## PbSnSSe in R3m, (11-20) surface, 8.5 Å film
HSE results
calculated band gap: 1.52 eV

## orthorhombic Cu2GeSe3 in Imm2, (100) surface, 8.0 Å film
r²SCAN results
remark: doubtful: it includes the strain energy of another functional's geometry
surface energy: 0.33 J/m2

## monoclinic TiIrSi₂(010) surface in P2₁/m, no. 11, 4.0 Å film
r²SCAN results
work function: 4.92 eV

## orthorhombic CaAg(100) surface in Cmcm, no. 63, 4.1 Å film
GGA-PBEsol results
remark: doubtful: it includes the strain energy of another functional's geometry
surface energy: 0.73 J/m2

## tetragonal ZrTiCu₂ in P4/mmm, no. 123
GGA-PBEsol results
remark: doubtful: it includes the strain energy of another functional's geometry
energy of formation: -0.06 eV/atom

## beta-cobalt aluminide(110) surface, 6.0 Å film
GGA-PBEsol results
density of states within about 0.2 eV of the Fermi level: 0.910 states/eV per atom

## Li2LaAl in Fm-3m, neutral La vacancy, 32-atom cell, from the pure elements
PET-OMAD-S (machine-learned potential) results
defect formation energy: 0.13 eV

## Heusler TiCo₂Sn, tin-site aluminum (Al_Sn), 1 in 8
r²SCAN results
lattice constant a: 6.030 Å
mean distance from the doped site to its 8 nearest neighbours: 2.541 Å
change in volume per atom: -1.449 %

## nickel(111) surface, 4.1 Å film
WC results
net moment: 0.70 μB/atom

## MoN in P63/mmc, neutral N vacancy, 32-atom cell
TPSS results
density of states within about 0.4 eV of the Fermi level: 0.398 states/eV per atom

## In in I4/mmm
CHGNet 0.3.0 (machine-learned potential) results
volume: 27.7 Å³/atom
experimental value: volume = 26.14 Å³/atom (diffraction)

## fluorite-type cobalt disilicide in Fm-3m, no. 225, cobalt-site nickel (Ni_Co), 1 in 8
GGA-PBE results
density of states within about 0.4 eV of the Fermi level: 0.297 states/eV per atom

## NbWS2Se2 in P3m1, Ta substituting for W, 1 in 4
GFN1-xTB (tight binding) results
density of states within about 0.4 eV of the Fermi level: 0.682 states/eV per atom

## Ni2GaSb in Pmn21, (100) surface, 7.3 Å film
GGA-PBEsol results
mean distance to the nearest neighbour: 2.406 Å
distance between the film's outermost nuclei: 6.589 Å
shortest distance between two atoms: 2.366 Å

## Mg5Al3 in Amm2, Pb substituting for Al (site 2 of 3), 1 in 24
MACE-MPA-0 (machine-learned potential) results
substitution energy: 0.13 eV

## WSSe in P-6m2, neutral W-on-S antisite, 24-atom cell, from the pure elements
DFT-LDA results
remark: doubtful: it includes the strain energy of another functional's geometry
defect formation energy: 6.76 eV

## orthorhombic SnSeS in Imma, no. 74
r²SCAN results
calculated widest gap near the Fermi level: 0.736 eV
calculated gap between filled and empty levels: 0.736 eV
experimental value: SnSeS (alloy, P-3m1): band gap = 1.59 eV (nanostructure, diffuse reflectance)

## Li6GeMoO8 in P2
LAK results
remark: doubtful: it includes the strain energy of another functional's geometry
energy of formation: -2.28 eV/atom

## FeCoNi2 in P4mm, (110) surface, 6.9 Å film
GGA-PBEsol results
net moment: 1.43 μB/atom

## rutile stannic oxide in P4₂/mnm, no. 136, neutral oxygen self-interstitial (Oᵢ), 24-atom cell
PBE0@PBE results
calculated widest gap near the Fermi level: 3.091 eV
calculated gap between filled and empty levels: 3.091 eV
experimental value: undoped SnO2 (P42/mnm): band gap = 3.5 eV (approximate)

## orthorhombic In₃As₂P in Cmc2₁, no. 36
MACE-MPA-0+D3(BJ) (machine-learned potential) results
elastic Debye temperature: 239.9 K

## cubic Al₄Sb₃As in P-43m, no. 215
GGA-PBE results
volume: 28.4 Å³/atom

## hexagonal TaNb₄N₅ in P-6m2, no. 187, nitrogen-site sulfur (S_N) (site 1 of 3), 1 in 20
GGA-PBEsol results
lattice constant a: 2.952 Å
lattice constant c: 14.40 Å
mean distance from the doped site to its 6 nearest neighbours: 2.325 Å
change in volume per atom: 2.119 %

## Na₂HgO₂, (110)-oriented slab, about 7 Å thick
HSE results
electron affinity: 2.45 eV